We ran DD-r2SCANH on Mg2Pb4S3Se3 [C2/m] and found that its calculated band gap is 1.32 eV.

We ran r2SCAN+SOC on AlPtV6 [Pm-3] and found that its formation energy is -0.37 eV per atom.

When Pt2Ti2GeSi [P-4m2] is calculated with DFT (PBEsol) (remark: without LO-TO splitting), the highest zone-center phonon is 340 cm⁻¹.

When TaNi2Cu [I-4m2] (on the lattice of ZrNi2Cu) is calculated with DFT (PBEsol) (remark: doubtful), the Drude plasma energy (along c) is 1.721 eV.

When PbGeSn2S3Se [Pm] is calculated with PET-OMAD-S (machine-learned potential), the lowest optical phonon at the zone centre (negative if imaginary) is 47.50 cm⁻¹.

When AgPd [P-6m2] is calculated with revTPSS, the density of states within about 0.2 eV of the Fermi level is 0.485 states/eV per atom, the mean Fermi velocity is 6.651 10⁵ m/s, the Drude plasma energy (mean over directions) is 6.336 eV, the Drude plasma energy (in the basal plane) is 6.560 eV, the Drude plasma energy (along c) is 5.863 eV and the resistivity times mean free path, ρλ (mean over directions) is 8.888 10⁻¹⁶ Ω m².

We ran DFT (PBEsol) on PtPd2Cs2Se4 [Fmmm] ((010) plane strained biaxially by +1.5%) (remark: doubtful) and found that its mean electronic relative permittivity is 7.124 and its long-wavelength refractive index (mean over directions) is 2.669.

When TaHfO4 [I4_1md] is calculated with DFT (PBEsol), the lowest optical phonon at the zone centre (negative if imaginary) is -66.84 cm⁻¹.

We ran DFT (PBEsol) on BiSrAsO6 [P312] ((0001) plane strained biaxially by +2.4%) and found that its calculated smallest direct gap is 1.488 eV.

When C15 Cr2Ta (+2% uniaxial strain parallel to [111]) is calculated with PET-OMAD-S (machine-learned potential) (remark: without LO-TO splitting), the highest zone-center phonon is 371 cm⁻¹.

We ran DFT (PBEsol) on TiVB4 [P6/mmm] (1 + 1 superlattice) (remark: doubtful: two programs disagree under PBEsol) and found that its resistivity from phonons at 300 K (in the basal plane) is 7.130 μΩ cm and its resistivity from phonons at 300 K (along c) is 8.164 μΩ cm.

When ZnGeN2 [I-42d] is calculated with PET-OMat-S (machine-learned potential), the elastic constant C44 is 135.1 GPa, the Poisson's ratio (Hill average) is 0.250, the longitudinal speed of sound in a polycrystal is 6.957 km/s, the transverse speed of sound in a polycrystal is 4.016 km/s and the elastic Debye temperature is 584.4 K.

When PbSn6Si3 [R3m] is calculated with DFT (PBEsol), the density of states within about 0.2 eV of the Fermi level is 0.181 states/eV per atom.

When ordered InAs0.8Sb0.2 [Imm2] is calculated with MN15, the calculated band gap is 0.79 eV.

When Hg2Zn2SeTe3 [P3m1] is calculated with WC, the volume is 29.8 Å³ per atom.

When NbTi2 [Cmcm] is calculated with OFR2, the density of states within about 0.2 eV of the Fermi level is 1.327 states/eV per atom.

When Rh5V3 [Amm2] is calculated with HSE12 (remark: doubtful: the average over energy may be far from the value at the Fermi level itself, and can even change the other way), the density of states within about 0.2 eV of the Fermi level is 0.521 states/eV per atom.

We ran DFT (PBEsol) on SnMg4Se2Te3 [R3m] ((0001) plane strained biaxially by +1%) (remark: without LO-TO splitting) and found that its highest zone-center phonon is 281 cm⁻¹.

We ran vdW-DF-cx on NaGeSb [P6_3mc] and found that its volume is 28.3 Å³ per atom.

When ordered NbTe0.25S1.75 [P3m1] is calculated with rVV10, the calculated band gap is 0.00 eV.

When SnPbSSe [R3m] (external pressure of 2 GPa) is calculated with CAM-B3LYP (remark: doubtful: the cell's symmetry or starting geometry may have kept it from a lower structure), the calculated band gap is 2.38 eV.

When InTi2HfB [P4/mmm] is calculated with AM05, the density of states within about 0.2 eV of the Fermi level is 0.675 states/eV per atom.

When NiRbCsO2 [Cmcm] is calculated with DFT (r2SCAN), the magnetic moment is 0.40 μB per atom.

We ran DFT-LDA on MgTe [P4_2/mnm] and found that its calculated smallest direct gap is 2.164 eV. Experiment gives MgTe (F-43m) a band gap of 3.67 eV (2 K).